Computed values

compound  space group  system  theory  remark  result  experiment
cubic PbTiO3  No. 221  input space group Pmmm, No. 47  PBE0  -  calculated band-gap energy 3.4 eV  -
Pb2SSe  No. 38  -  rev-vdW-DF2  -  average electron effective mass 0.15 m₀  -
CuSbF2Br2  No. 31  -  PBEsol+D3(BJ)  -  orientationally averaged effective hole mass (harmonic average) 2.022 m₀  -
In3Sc2N5  R-3m  on the lattice of Lu3Sc2N5  DFT-PBE  -  average distance from each atom to its closest neighbor 2.315 angstrom; average distance from the In site to its 6 nearest neighbors 2.364 angstrom  -
Ca2LuCoO5  Ima2  -  PBE+U  -  volume 14 Å3/atom  -
WSiC2  No. 156  -  SCAN  -  density of states N(E) averaged over approximately EF ± 0.2 eV 0.341 states/eV per atom  -
tantalum ruthenium nitride (TaRuN2)  No. 156  -  DFT-PBE  -  calculated band-gap energy 0.0 eV  -
B20 NiSi  P213  -  BLYP  -  heat of formation -0.1 eV atom⁻¹  NiSi (Pnma): formation enthalpy -86.3 kJ/mol
BP  No. 194  -  DFT (LDA)  -  stiffness matrix element C44 7.64 GPa; Poisson's ratio νH in the Hill approximation 0.233  BP (F-43m): Poisson's ratio 0.19
Mg10GeBi  No. 5  +1.6% biaxial strain parallel to (001)  DFT (LDA)  -  volume 22 Å3/atom  -
LuYAl2O6  R32  at 3 GPa  rev-vdW-DF2  -  calculated band-gap energy 5.3 eV  -
CrMnPBi  P3m1  -  PET-OMat-S (machine-learned potential)  -  compression modulus 63 GPa  -
SiO2  No. 141  uniaxially strained by -2.4% along [100]  DFT-r2SCAN  -  calculated direct gap Eg,dir 7.456 eV  unstrained SiO2 (P42/mnm): optical gap 8.75 eV (single crystal, 290 K, optical absorption threshold)
osmium mercury silicide (Os4Hg3Si3)  No. 12  -  PET-MAD-S 1.6 (machine-learned potential)  -  lowest ω_opt(Γ) (< 0 if imaginary) 30.44 cm⁻¹  -
CoSi  Fm-3m  -  DFT-PBEsol  -  density of states N(E) averaged over approximately EF ± 0.2 eV 0.714 states/eV per atom; Fermi-surface average of vF 4.489 10⁵ m/s; E − E(P213) 760.7 meV per atom  -
scandium iron nickel silicide (ScFeNiSi3)  No. 139  -  DFT-PBE  -  unit-cell parameter a 3.843 angstrom; unit cell dimension c 23.45 angstrom  -
Mo3ReS4Se4  P3m1  at 1 GPa  PBE+D3(BJ)  -  density of states N(E) averaged over approximately EF ± 0.4 eV 0.252 states/eV per atom; maximum atom-resolved spin moment 0.001 μB  -
NbSiAs  No. 129  -  PET-OMat-S (machine-learned potential)  -  volume 16 Å3/atom  volume 16.04 Å³/atom (diffraction)
Zr2S3Se  -  isolated sheet, ε_biax = -0.8% in plane  LDA+SOC  doubtful  orientationally averaged effective hole mass (harmonic average) 1.592 m₀  -
CaAl2Si2-type BaMg2As2  -  -  HSE06@PBE  -  calculated band-gap energy 1.7 eV  -
SnSi5C6  No. 8  uniaxially strained by -0.75% along [001]  GFN1-xTB (tight binding)  -  orientationally averaged effective hole mass (harmonic average) 1.335 m₀; E_strained − E_unstrained 0.836 meV per atom; uniaxial stress (+ tensile, − compressive) -3.043 GPa  -
GeSb2Se4  -  isolated sheet  DFT-r2SCAN  -  calculated band-gap energy 0.3 eV  -
Ga4PAs3  Amm2  +2.4% uniaxial strain along [100]  DFT-PBE  doubtful: the gap is so narrow that the bands may be inverted  average electron effective mass 0.02 m₀  GaP0.25As0.75 (alloy, F-43m): electron mass 0.15 m_e (5.7e+18 carriers per cm³, 300 K, n-type, reflectivity and Faraday rotation)
indium gallium phosphide (InGaP2)  No. 156  uniaxially strained by +0.8% along [0001]  PET-OMat-S+D3(BJ) (machine-learned potential)  -  E_strained − E_unstrained 0.659 meV per atom; uniaxial stress (+ tensile, − compressive) 1.113 GPa  -
ZrP2S6  No. 43  -  PET-MAD-S 1.6 (machine-learned potential)  without LO-TO splitting  maximum zone-center phonon frequency (no LO-TO splitting) 592 cm⁻¹  -
lithium bismuth niobium oxide (LiBiNb2O6)  No. 123  -  DFT-r2SCAN  -  calculated band-gap energy 0.0 eV  -
mercury zinc telluride (HgZnTe2)  No. 156  -  MACE-MPA-0+D3(BJ) (machine-learned potential)  without LO-TO splitting  maximum zone-center phonon frequency (no LO-TO splitting) 168 cm⁻¹  -
Ru2Cu5Al5 intermetallic  No. 146  -1% biaxial strain parallel to (0001)  DFT-PBE  -  perpendicular strain ε⊥ along the (0001) normal 0.745 %  -
Hf3Zr3C4  P3m1  -  MACE-MPA-0 (machine-learned potential)  -  heat of formation -0.7 eV atom⁻¹  -
In4Te2SeS  No. 156  -  r²SCAN+D4  -  calculated band-gap energy 0.4 eV  -
B3 MgSe  -  -  DFT-PBE  -  volume 28 Å3/atom  -
TiPt7Si5Ge3  No. 6  -  DFT-PBEsol  -  unit-cell parameter a 6.064 angstrom; b lattice parameter 3.638 angstrom; unit cell dimension c 11.23 angstrom; ρ 11.88 g cm⁻³; average distance from each atom to its closest neighbor 2.461 angstrom; angle between the a and c axes of the conventional cell 90.01 degrees  -